At the DFT (LDA) level, Nb2CuAl [Pmmm] (remark: doubtful) shows an average Fermi velocity of 3.488 10⁵ m/s. According to DFT-r2SCAN, WHfSi2 [Pmc21] has a formation enthalpy of -0.31 eV/atom. At the rev-vdW-DF2 level, PbHgSe2 [P3m1] shows a formation enthalpy of -0.15 eV/atom. According to HSE06@PBE, ReNCl4 [I4] (+0.8% uniaxial strain along [001]) has a calculated minimum vertical band gap of 2.281 eV. At the DFT-PBEsol level, CaTiCl5 [C2/c] shows a formation enthalpy of -1.94 eV/atom. According to GFN1-xTB (tight binding), Ti3CN2 [Immm] (biaxial ε_∥ = -1.2%, (010) plane) has an average volume per atom of 9.3 A^3/atom. According to DFT-r2SCAN, KIF4 [I4/mcm] (remark: doubtful) has an average distance from each atom to its closest neighbor of 2.156 Å, a length of lattice vector c of 11.35 Å and an I-site bond length averaged over the 4 nearest neighbours of 2.039 Å. At the DFT-PBE level, ordered Hf0.5Zr0.5O2 [P-4m2] (ε_[110] = -1.6%, uniaxial) shows an average volume per atom of 11.3 A^3/atom. At the DFT-PBEsol level, cubic Cs3Sb (ε_[110] = +1.2%, uniaxial) (remark: doubtful) shows an orientationally averaged effective hole mass (harmonic average) of 0.621 m₀. At the rigid-ion Morse (force field) level, geikielite (MgTiO3) [R-3] shows a bulk modulus of 165 GPa. Measurements on MgTiO3 (R-3) find a bulk modulus of 161 GPa (single crystal, high-pressure single-crystal X-ray diffraction). At the DFT-PBE level, Ti2MnFe [P4/mmm] (biaxial ε_∥ = +1.5%, (001) plane) shows a strain component in the direction normal to (001) of -0.828 %. At the DFT-PBE level, NaScZr2O6 [Amm2] shows an average electron effective mass of 0.59 m₀. At the DFT-PBE level, LiMnO2 [P-1] (biaxial ε_∥ = -4.5%, (001) plane) shows a longest center-to-vertex distance in the Li coordination polyhedron of 2.217 Å and a strain component in the direction normal to (001) of 2.217 %. At the DFT-PBEsol level, BaCaSn2O6 [Pm] (remark: without LO-TO splitting) shows a highest phonon wavenumber at q = 0 (without LO–TO splitting) of 759 cm^-1. According to DFT (LDA), δ′-Ti2N (biaxial ε_∥ = +3%, (001) plane) has a density of states at the Fermi level of 0.516 states/eV per atom. At the DFT-PBEsol level, WV3Si2Ge2 [Pm] shows an average volume per atom of 13.9 A^3/atom. According to PBE+D3(BJ), Ta2PdS6 [C2/m] has an a of 11.58 Å, a b of 3.247 Å, a length of lattice vector c of 9.843 Å, a density of 6.532 g/cm^3, an average distance from each atom to its closest neighbor of 2.401 Å and an angle between the a and c axes of the conventional cell of 114.8 °. When Ta2PdS6 (C2/m) is measured, a = 11.787, b = 3.272, c = 9.971 Å (diffraction, on the paper's own axes). According to MS2, Cd3Hg3S3TeSe2 [P31m] (remark: doubtful: it includes the strain energy of another functional's geometry) has a formation enthalpy of -0.31 eV/atom. At the DFT-PBEsol level, La2RuScO6 [I4/m] shows a formation enthalpy of -2.90 eV/atom. At the HSE06@PBE level, InAl2N3 [P3m1] (uniaxially strained by -3% along [1-100], zero transverse strain) shows a calculated bandgap of 1.50 eV. According to optB88-vdW, WNbS4 [P-6m2] (at 1.5 GPa) has a density of states N(E) averaged over approximately E_F ± 0.2 eV of 0.447 states/eV per atom. At the DFT-PBE level, rhombohedral BiAlO3 shows an average electron effective mass of 0.42 m₀. According to DFT-r2SCAN, D022 VAl3 has a formation enthalpy of -0.35 eV/atom. As measured, VAl3 (I4/mmm) has a formation enthalpy of -111 kJ/mol (at 298 K, by calorimetry). According to DFT-HSE06, Sc5InN6 [P2/m] (biaxial ε_∥ = +0.8%, (001) plane) has a calculated minimum vertical band gap of 1.534 eV. At the optB86b-vdW level, WRu3O8 [P2/m] (biaxial ε_∥ = +4.5%, (001) plane) (remark: doubtful: the average over energy may be far from the value at the Fermi level itself, and can even change the other way) shows a density of states N(E) averaged over approximately E_F ± 0.4 eV of 0.680 states/eV per atom. At the PW91 level, NiSb [Fm-3m] shows a calculated bandgap of 0.00 eV. According to rSCAN, hcp Rh [P63/mmc] (at 6 GPa) has an average volume per atom of 13.6 A^3/atom. When Rh (Fm-3m) at ambient pressure is measured, the volume is 13.75 Å³/atom (diffraction). At the DFT-PBEsol level, InGa2Al3N6 [P3m1] (ε_[0001] = -1%, uniaxial) shows a mean transverse normal strain of 0.233 %. According to DFT (LDA), zinc-blende ZnSe [F-43m] has a calculated minimum vertical band gap of 1.283 eV. Experiment gives it a band gap of 2.7 eV (bulk). According to DFT-PBEsol, InAlO3 [R3] (biaxial ε_∥ = -0.5%, (0001) plane) has a strain component in the direction normal to (0001) of 0.332 %. According to DFT-PBEsol, ordered W0.75Mo0.25O3 [P4] has a calculated bandgap of 0.66 eV. At the DFT-r2SCAN level, rock-salt SrS [Fm-3m] shows a melting point of 2649 K. Experiment gives it a melting point of 2227 °C (cubic).